First-principles data

cubic perovskite CsMgCl3 in Pm-3m | HSE06 | calculated direct gap Eg^dir 5.84 eV; vs experimental value: CsMgCl3 (P63/mmc): band gap 8.5 eV
BaTeO3 in P21/m | HSE06 | calculated direct gap Eg^dir 3.64 eV; vs experimental value: smallest direct gap 3.8 eV (powder, diffuse reflectance)
K₂NaAlP₂ in Ibam, #72 | HSE06 | calculated direct gap Eg^dir 2.64 eV
CuP₃ in I-42d, #122 | HSE06 | calculated direct gap Eg^dir 1.14 eV | theoretical density 3.78 g/cc | energy relative to competing phases 86 meV per atom
HgGa2Se2S2 in C2 | HSE06+D3 | calculated direct gap Eg^dir 2.26 eV | theoretical density 5.74 g/cc
delafossite AgRhO₂ | HSE06 | calculated direct gap Eg^dir 2.46 eV
Cs₂HfI₆ in Fm-3m, #225 | HSE06 | calculated direct gap Eg^dir 3.05 eV
cubic antiperovskite Na₃OI | HSE06 | calculated direct gap Eg^dir 3.56 eV
KLiNb₂O₆ in R3, #146 | HSE06+D3 | calculated direct gap Eg^dir 4.44 eV | theoretical density 4.55 g/cc | energy relative to competing phases 68 meV per atom
BaCdZnO₃ in C2/m, #12 | HSE06 | calculated direct gap Eg^dir 2.86 eV
CaSiN₂ in P2₁2₁2₁, #19 | r2SCAN | calculated direct gap Eg^dir 4.61 eV; vs experimental value: CaSiN2 (orthorhombic, Pbca): optical gap 4.16 eV (approximate value, diffuse reflection spectrum)
GdOBr in R-3m, #166 | r2SCAN+rVV10 | calculated direct gap Eg^dir 3.90 eV